First-principles data

Formula & Space group & observed & Functional & Average volume per atom [A^3/atom] \\
\hline
MnAuIn4 & I422 & - & PET-OMat-S (machine-learned potential) & 22 \\
ZrTiO$_4$ & C2/m & - & MACE-MPA-0 (machine-learned potential) & 14 \\
Pb$_2$SnSiO$_6$ & R$\bar{3}$ & - & PBE+D3 & 12 \\
TaNbC$_2$ & P$\bar{6}$m2 & - & MACE-MPA-0 (machine-learned potential) & 12 \\
VTaC$_2$ & P$\bar{6}$ & - & DFT-LDA & 10 \\
LiO$_4$Cl & Cmcm & LiO4Cl (Pnma): volume = 12.05 Å³/atom (diffraction) & SevenNet-0 (machine-learned potential) & 13 \\
RbInS$_2$ & I$\bar{4}$2d & RbInS2 (C2/c): volume = 29.33 Å³/atom (diffraction) & DFT (PBEsol) & 30 \\
Al$_3$InN$_4$ & P$\bar{4}$3m & - & PET-OMat-S (machine-learned potential) & 12 \\
LiCuClBr & P3m1 & - & PET-OMAD-S (machine-learned potential) & 21 \\
rock salt KH & - & volume = 23.15 Å³/atom (diffraction) & DFT (PBE) & 23 \\
Y2Hf2O7 & C2/m & - & SevenNet-0 (machine-learned potential) & 17 \\
SnGe2STe2 & Cm & - & DFT (PBE) & 28 \\
Pt6NiPdSi8 & Pm & - & MACE-MPA-0 (machine-learned potential) & 15 \\
Pd5PtGe3 & Amm2 & - & DFT (PBE) & 16 \\
ZrGeO$_4$ & C2/m & ZrGeO4 (I41/a): volume = 10.41 Å³/atom (diffraction) & MACE-MPA-0 (machine-learned potential) & 13 \\
BaCa$_3$Zr$_4$O$_{12}$ & P$\bar{4}$2m & - & rigid-ion Morse (force field) & 14 \\
ScTaC$_2$ & R$\bar{3}$m & - & PET-MAD-S 1.6 (machine-learned potential) & 12 \\
HgMg$_2$Se$_3$ & Imm2 & - & MACE-MPA-0 (machine-learned potential) & 28 \\
MgSn$_4$Se$_3$Te$_2$ & Cm & - & DFT (PBE) & 29 \\
Hf2InN3 & Immm & - & PET-OMat-S (machine-learned potential) & 12 \\
SnPbSi$_2$ & P3m1 & - & WC & 29 \\
zinc blende CdSe & F$\bar{4}$3m & CdSe (P63mc): volume = 28.05 Å³/atom (diffraction) & bond-order (force field) & 28 \\
GaAlPSb & R3m & - & DFT (PBE) & 25 \\
LiP$_5$ & Pna2$_1$ & volume = 18.74 Å³/atom (diffraction) & DFT (PBE) & 19 \\